DFT results

trigonal HfTiCrN$_{3}$ (space group P3m1, no. 156)
functional: DFT-PBEsol
density of states within about 0.2 eV of the Fermi energy: 0.405 states/eV per atom
spin polarisation near the Fermi level: 7.11 %
largest local magnetic moment (spin contribution): 1.875 μB

rhombohedral GaInSeTe (space group R3m, no. 160)
functional: DFT (LDA)
remark: doubtful: the gap is so narrow that the bands may be crossed or inverted
theoretical smallest direct gap: 0.098 eV

tetragonal SnTiSr$_{2}$O$_{6}$ (space group P4/mmm, no. 123)
functional: mBJ
remark: doubtful
average electron effective mass: 0.89 m_e

cubic InS (space group Fm-3m, no. 225)
functional: PET-OMat-S (machine-learned potential)
G$_{H}$: 17.93 GPa
Young's modulus E in the Hill approximation: 48.32 GPa
Poisson's ratio (Voigt–Reuss–Hill average): 0.347
longitudinal sound speed in the polycrystalline material: 3.804 km/s
polycrystalline shear wave velocity: 1.841 km/s
Debye temperature from elastic constants: 216.4 K

tetragonal SnIn$_{4}$Pd$_{3}$ (space group P4mm, no. 99)
functional: rev-vdW-DF2
remark: doubtful: it includes the strain energy of another functional's geometry
formation energy from the elements: -0.25 eV/atom

fcc Au, -1.5% (001) biaxial strain
functional: DFT-PBEsol
mean atomic volume: 16.9 A^3/atom
experiment: unstrained Au (Fm-3m): volume = 16.88 Å³/atom (293 K, diffraction)

monoclinic Ga$_{2}$In$_{4}$P$_{3}$As$_{3}$ (space group Cm, no. 8)
functional: DFT-PBEsol
distance from indium to the closest atom in its first coordination shell: 2.530 angstrom
distance from In to its farthest first-shell neighbor: 2.617 angstrom

orthorhombic W$_{2}$C
functional: DFT-PBEsol
a-axis length: 4.713 angstrom
unit-cell parameter b: 6.043 angstrom
c-axis lattice parameter: 5.182 angstrom
crystallographic density D$_{x}$: 17.09 g/cc
average nearest-neighbour interatomic distance: 2.097 angstrom
shortest interatomic distance involving W: 2.097 angstrom
experiment: a = 4.719, b = 6.017, c = 5.181 Å (single crystal, single-crystal X-ray diffraction, on the paper's own axes); W2C (phase not stated): density = 17.15 g/cm³ (given as specific gravity)

rhombohedral AlLuSc$_{2}$O$_{6}$ (space group R3, no. 146)
functional: MACE-MPA-0 (machine-learned potential)
elastic constant C$_{44}$: 86.61 GPa
Poisson's ratio (Voigt–Reuss–Hill average): 0.284
longitudinal sound speed in the polycrystalline material: 7.107 km/s
polycrystalline shear wave velocity: 3.904 km/s
Debye temperature from elastic constants: 575.8 K

monoclinic W$_{3}$Nb$_{3}$C$_{5}$ (space group Cm, no. 8)
functional: SevenNet-l3i5 (machine-learned potential)
mean atomic volume: 11.8 A^3/atom

NaCrO2 (space group C2/m)
functional: HSE03
largest local magnetic moment (spin contribution): 2.895 μB

hexagonal ZnSnS$_{2}$ (space group P-6m2, no. 187), pressurized to 0.5 GPa
functional: rev-vdW-DF2
average electron effective mass: 0.57 m_e

orthorhombic Sn$_{2}$Cu$_{3}$Ni$_{3}$ (space group Amm2, no. 38), -0.75% (001) biaxial strain
functional: DFT-PBEsol
a-axis length: 4.214 angstrom
unit-cell parameter b: 5.315 angstrom
c-axis lattice parameter: 9.260 angstrom
crystallographic density D$_{x}$: 9.673 g/cc
average nearest-neighbour interatomic distance: 2.540 angstrom
distance from tin to the closest atom in its first coordination shell: 2.601 angstrom

rhombohedral K$_{3}$SbTe$_{4}$ (space group R3c, no. 161), under uniaxial strain of -2.4% in the [11-20] direction, other dimensions fixed
functional: PW91
average electron effective mass: 0.43 m_e

tetragonal PtCo$_{6}$Fe (space group P4/mmm, no. 123)
functional: PET-OMat-S (machine-learned potential)
incompressibility: 140 GPa

tetragonal TiHfSe$_{4}$ (space group I4$_{1}$/amd, no. 141)
functional: WC
remark: doubtful: it includes the strain energy of another functional's geometry
formation energy from the elements: -0.91 eV/atom

tetragonal AlGa$_{2}$Sb$_{3}$ (space group I-4m2, no. 119), -3% (001) biaxial strain
functional: PBE+D3(BJ)
theoretical bandgap energy: 0.53 eV

orthorhombic SnIn$_{3}$ (space group Cmmm, no. 65), -0.75% (010) biaxial strain
functional: DFT-PBE
distance from In to its farthest first-shell neighbor: 3.580 angstrom
ε$_{zz}$ (z normal to the (010) plane): 0.644 %

rhombohedral Al$_{2}$GaScO$_{6}$ (space group R3, no. 146)
functional: DFT-PBE
average electron effective mass: 0.45 m_e

orthorhombic Bi$_{2}$Sr$_{2}$O$_{4}$BrCl (space group Amm2, no. 38), -2.25% equibiaxial strain in (001), other strain components zero
functional: DFT-PBEsol
remark: doubtful
average electron effective mass: 0.66 m_e

rutile-type WO$_{2}$
functional: DFT-PBEsol
density of states within about 0.2 eV of the Fermi energy: 0.270 states/eV per atom

monoclinic Al$_{2}$GaIn$_{3}$Sb$_{6}$ (space group Cm, no. 8)
functional: DFT (LDA)
theoretical smallest direct gap: 0.162 eV

BaPbZrNbO6 (space group P4mm), at 5 GPa
functional: revTPSS
density of states within about 0.2 eV of the Fermi energy: 0.257 states/eV per atom

trigonal ScGa$_{2}$B$_{3}$P$_{6}$ (space group P3m1, no. 156), with the lattice vectors of Ga$_{2}$AlB$_{3}$P$_{6}$
functional: vdW-DF-C09
density of states within about 0.4 eV of the Fermi energy: 0.341 states/eV per atom

ZrNCl, two-dimensional crystal
functional: DFT-PBEsol
conduction band minimum below the vacuum level: 4.75 eV

bulk Janus 3R-MoSSe
functional: PBE+D3(BJ)
formation energy from the elements: -0.84 eV/atom

CaMnFeP2 (space group I-4m2)
functional: SevenNet-0 (machine-learned potential)
remark: without LO-TO splitting
highest phonon wavenumber at q = 0 (without LO–TO splitting): 369 cm⁻¹

RuAg (space group P-6m2)
functional: DFT-PBE
mean atomic volume: 15.8 A^3/atom

CdCl$_{2}$, two-dimensional crystal, +1% in-plane biaxial strain
functional: DFT-HSE06
conduction band minimum below the vacuum level: 3.44 eV

MoVSe4 (space group P-6m2)
functional: WC
largest local magnetic moment (spin contribution): 1.009 μB

trigonal AlLaO$_{3}$ (space group P3m1, no. 156)
functional: PBE+D3(BJ)
mean atomic volume: 13.2 A^3/atom
experiment: AlLaO3 (Pm-3m): volume = 11.08 Å³/atom (diffraction)

B2 AlRu (space group Pm-3m)
functional: RPBE
density of states within about 0.2 eV of the Fermi energy: 0.839 states/eV per atom
average electron speed at the Fermi level: 5.303 10⁵ m/s